HfZr3C2N2 in Cm, +0.75% biaxial strain in the (100) plane by PET-MAD-S 1.6 (machine-learned potential) -> volume 13 Å³/atom
TlAlF4 in P4/mmm, +1.5% uniaxial strain along [001] by DFT-PBEsol -> volume 14 Å³/atom; vs observed: unstrained TlAlF4 (P4/mmm): volume 14.23 Å³/atom (diffraction)
YInN2 in P4/mmm, -2% biaxial strain in the (001) plane by PET-OMat-S (machine-learned potential) -> volume 14 Å³/atom
Sn5SiGe6 in P3m1, +2% biaxial strain in the (11-20) plane by GFN1-xTB (tight binding) -> volume 28 Å³/atom
SnSi3 in R-3m by MACE-MPA-0 (machine-learned potential) -> volume 24 Å³/atom
Cd3S2Se in P3m1 by PET-OMAD-S (machine-learned potential) -> volume 26 Å³/atom
rocksalt GeSe by DFT-PBE -> volume 23 Å³/atom; vs observed: GeSe (Pnma): volume 22.91 Å³/atom (diffraction)
CaAu2ZrSe4 in I-4m2 by PET-OMAD-S (machine-learned potential) -> volume 23 Å³/atom
Sc3V3Tl2C2 in P-4m2 by DFT-PBE -> volume 16 Å³/atom
Bi2CdS4 in I-42d, at 2 GPa by DFT-PBE -> volume 26 Å³/atom
CuInP2Se6 in P-31c, +0.75% biaxial strain in the (0001) plane by PBE+D3(BJ) -> volume 23 Å³/atom
Ca2HfMnBi4 in P-4m2 by SevenNet-0 (machine-learned potential) -> volume 29 Å³/atom
Ti4CN3 in Cmmm, +0.8% uniaxial strain along [001] by DFT-PBE -> volume 10 Å³/atom
MgSn3O4 in P4mm, at 8 GPa by PBE+D3(BJ) -> volume 15 Å³/atom
filled skutterudite LaOs4As12 by PET-MAD-S 1.6 (machine-learned potential) -> volume 19 Å³/atom
In2GaAlP4 in R3m, at 2 GPa by CHGNet 0.3.0 (machine-learned potential) -> volume 22 Å³/atom
Li3In in I4/mmm by DFT (r2SCAN) -> volume 19 Å³/atom
ZrO2 in C2/m by rigid-ion Morse (force field) -> volume 15 Å³/atom; vs observed: ZrO2 (P21/c): volume 11.74 Å³/atom (diffraction)
ScInN2 in P4/mmm, -1.5% uniaxial strain along [100] by DFT-PBEsol -> volume 12 Å³/atom
ZrSiO4 in P2_1/c by PBE+D3(BJ)-ATM -> volume 10 Å³/atom; vs observed: ZrSiO4 (I41/amd): volume 10.94 Å³/atom (diffraction)
PbSi4CGe4 in R3m by MACE-MPA-0 (machine-learned potential) -> volume 22 Å³/atom
MgFeO3 in R-3 by MACE-MPA-0 (machine-learned potential) -> volume 11 Å³/atom
CdZn3Se2Te2 in Pm, at 0.5 GPa by Stillinger-Weber (force field) -> volume 26 Å³/atom
zincblende GaSb, +3% biaxial strain in the (001) plane by DFT-PBEsol -> volume 29 Å³/atom